Within HSE06, AgF₆Ru (space group R3̄) (+2.4% uniaxial strain parallel to [0001]) is found to have a volume of 17.1 Å³ per atom.
Within HSE06, NiAs-type IrSn (6 GPa) is found to have a volume of 18.7 Å³ per atom. As measured, IrSn (P63/mmc) at ambient pressure has a volume of 19.05 Å³/atom (diffraction).
C₇Nb₂Ta₃V₂ (space group R3m) (+1.6% uniaxial strain parallel to [0001]) was studied in PET-OMAD-S (machine-learned potential), where its volume equals 10.4 Å³ per atom.
Within PBEsol, TiMoP2 (space group P63/mmc) is found to have a volume of 14.4 Å³ per atom.
Hf₃NiO (space group Cmcm) was studied in r2SCAN, where its volume equals 15.4 Å³ per atom.
Within rVV10, CS₂ (space group Cmce) is found to have a volume of 24.6 Å³ per atom.
CdIrRh₆ (space group P4/mmm) was studied in HSE06, where its volume equals 14.2 Å³ per atom.
WMoSSe3 (space group P21/m) (at 1.5 GPa) was studied in r2SCAN+D3(BJ), where its volume equals 19.3 Å³ per atom.
Within N12, ordered Sr₀.₂Ca₀.₈Ag (space group P4/mmm) is found to have a volume of 25.8 Å³ per atom.
Within SevenNet-0 (machine-learned potential), SrFe2Se4 (space group I4/m) (+2.4% biaxial strain in the (001) plane) is found to have a volume of 24.9 Å³ per atom.
stannite-type CdCu₂SiTe₄ (under biaxial strain of -2.4% in the (110) plane) was studied in PBEsol, where its volume equals 26.6 Å³ per atom.
Within PET-OMAD-S (machine-learned potential), Ag₂CaGe₂ (space group I4/mmm) (under biaxial strain of +1.5% in the (001) plane) is found to have a volume of 20.1 Å³ per atom. As measured, unstrained Ag2CaGe2 (I4/mmm) has a volume of 20.49 Å³/atom (diffraction).
BiPd₂ (space group Cmc2₁) was studied in PBEsol, where its volume equals 18.5 Å³ per atom.
Zn3InAlTe6 (space group R3) was studied in r2SCAN, where its volume equals 31.3 Å³ per atom.
Within LDA, Mo₂S₂SeTe (space group P3m1) is found to have a volume of 19.3 Å³ per atom.
Ir₂Tl₅ (space group C2/c) was studied in r2SCAN, where its volume equals 23.7 Å³ per atom.
Within SevenNet-l3i5 (machine-learned potential), CsSScSe (space group R3m) is found to have a volume of 27.9 Å³ per atom.
Within PET-MAD-S 1.6 (machine-learned potential), B₃Hf₂Nb₂ (space group C2/m) is found to have a volume of 14.7 Å³ per atom.
Within r2SCAN, GeTi (space group P2₁3) is found to have a volume of 16.3 Å³ per atom.
Within PET-OMat-S (machine-learned potential), CdIn₄La₄Li₃Mg₄ (space group P4̄3m) is found to have a volume of 25.7 Å³ per atom.
Within vdW-DF, CH₄ (space group I4̄3m) (1 GPa) is found to have a volume of 8.9 Å³ per atom.
GdInSe₂ (space group R3̄m) was studied in PBEsol, where its volume equals 27.7 Å³ per atom.
Within PET-OMat-S (machine-learned potential), BaLaNiSbO6 (space group Cm) is found to have a volume of 13.5 Å³ per atom.
Within r2SCAN+D3(BJ), HfS₃SeTi (space group Cm) is found to have a volume of 21.4 Å³ per atom.